At the PBEsol level, a (010) slab of CuP4 in P2_1/c (slab thickness = 9.7 Å) shows a work function of 5.0 eV.
At the HSE06 level, Fe3Ni4Al in I4/mmm shows a theoretical band gap of 0.0 eV.
According to MACE-MPA-0 (machine-learned potential), a (001) slab of CaMg4Pd2 in P4_2/mnm (slab thickness = 4.4 Å) has a surface energy of 0.8 J/m².
At the HSE06 level, the (11-20) surface of Cs3F2Cl in P-3m1 (11.0 Å film) shows a mean distance to the nearest neighbour of 2.991 Å, a distance between the film's outermost nuclei of 9.745 Å and a shortest distance between two atoms of 2.861 Å.
At the PET-OMAD-S (machine-learned potential) level, Lu3Te2SeH3 in R32 shows a formation energy of -1.1 eV per atom.
At the PBEsol level, BaAgBiTe3 in P2_1/m shows a mean electron effective mass of 0.21 electron masses.
At the HSE12s level, a nanosheet of TaMo3ReS10 in Cm (layer number N = 1) shows an ionization potential of 5.7 eV.
In the lab, MnTe (P63mc) shows a work function of 4.2 eV (film, UPS). According to PBEsol, a (11-20) slab of wurtzite MnTe (slab thickness = 6.6 Å) (remark: not the ground state) has a work function of 4.7 eV.
According to r2SCAN, Pd4Pt4Si in Cm has a theoretical band gap of 0.0 eV.
According to PBEsol, a neutral chromium vacancy (site 1 of 2) in Cr4BiSe8 in R-3m (26-atom supercell) has a density of states within about 0.4 eV of the Fermi level of 0.455 states/eV per atom, a spin polarisation near the Fermi level of 71.53 %, a net spin moment of the cell of 16.35 μB and a largest spin moment on one atom of 2.780 μB.
According to r2SCAN, a (11-20) slab of LiRuO3 in R-3c (slab thickness = 5.1 Å) has a surface energy of 1.2 J/m².
At the HSE06 level, ZnCdO2 in Cm shows an energy of mixing from ZnO and CdO in the P63mc structure of 9.962 meV/atom.
At the r2SCAN+rVV10 level, a (11-20) slab of Li4SrBi2 in R-3m (slab thickness = 7.2 Å) shows an ionization potential of 4.1 eV.
According to HSE06, the (100) surface of CaPdPtGe2 in P4/nmm (4.3 Å film) has a work function of 3.8 eV.
At the r2SCAN level, SrYCuSe3 in P2_1/m shows a volume of 25 Å³ per atom.
According to HSE06, the (100) surface of Ti4MoN4 in I4/m (9.9 Å film) has a theoretical band gap of 0.0 eV.
At the HSE06 level, a neutral bismuth vacancy (site 1 of 2) in Bi2InFeO6 in R3 (30-atom supercell) shows a theoretical widest gap near the Fermi level of 0.799 eV, a theoretical gap between filled and empty levels of 0.000 eV, a net spin moment of the cell of 12 μB and a largest spin moment on one atom of 4.193 μB.
According to r2SCAN, a (100) slab of LaIrSn3 in I4mm (slab thickness = 11.9 Å) has a surface energy of 0.8 J/m².
According to r2SCAN, the neutral carbon interstitial in ZrPd14Au in P4/mmm (32-atom supercell) has a density of states within about 0.4 eV of the Fermi level of 0.890 states/eV per atom.
At the r2SCAN level, the (100) surface of LaPd2GaGe in P4/nmm (4.3 Å film) shows a surface energy of 1.2 J/m².
At the HSE06 level, Ca2LaInSeS3 in Pm shows a mean electron effective mass of 0.53 electron masses.
According to HSE06, the neutral argon interstitial in Y5Ru2Au in Fmmm (relative to the pure elements, supercell of 32 atoms) (remark: doubtful: it includes the strain energy of another functional's geometry) has a formation energy of 3.9 eV.
According to PET-MAD-S 1.6 (machine-learned potential), a neutral selenium vacancy (site 1 of 8) in ZrSn4S2Se8 in P3m1 (relative to the pure elements, supercell of 45 atoms) (remark: doubtful: it includes the strain energy of another functional's geometry) has a formation energy of 1.3 eV.
According to r2SCAN, a neutral cobalt vacancy in FeCo2Al8 in Immm (33-atom supercell) (remark: not the ground state) has a density of states within about 0.4 eV of the Fermi level of 0.276 states/eV per atom, a spin polarisation near the Fermi level of 12.18 %, a net spin moment of the cell of 4.132 μB and a largest spin moment on one atom of 1.592 μB.
According to r2SCAN, Al substituting for Ga (site 4 of 5) in InGa5PAs5 in Pm (1 in 10) has a substitution energy of -0.3 eV.
According to PBEsol, a neutral niobium-on-aluminum antisite defect (next to 6 Al and 8 Ru) in Nb2Ru7Al5 in P2/m (28-atom supercell) (remark: doubtful: the average over energy may be far from the value at the Fermi level itself, and can even change the other way) has a density of states within about 0.4 eV of the Fermi level of 0.433 states/eV per atom.
According to GFN1-xTB (tight binding), Ag4Cl2IBr in I-4 has a volume of 31 Å³ per atom.
According to vdW-DF3-opt2, SrAuAl4Ge2 in R-3m has a density of states within about 0.4 eV of the Fermi level of 0.200 states/eV per atom.
According to r2SCAN, a (10-10) slab of W5Mo3 in R32 (slab thickness = 6.1 Å) has a surface energy of 3.6 J/m².
According to PBEsol, a (100) slab of MgSc2Au2 in P4/mbm (slab thickness = 11.5 Å) (remark: doubtful: the cells may differ in a second way, such as a distortion that only some of them made, so their differences needn't come from the stated change) has a density of states within about 0.2 eV of the Fermi level of 0.771 states/eV per atom.
At the rVV10 level, a nanosheet of In2TeSe in Cm (layer number N = 1) (remark: doubtful) shows an ionization potential of 5.5 eV.
At the AM05 level, a neutral platinum-on-zinc antisite defect (next to 8 La) in La6PtZn5 in C2/m (relative to the pure elements, supercell of 36 atoms) (remark: doubtful: it includes the strain energy of another functional's geometry) shows a formation energy of -1.4 eV.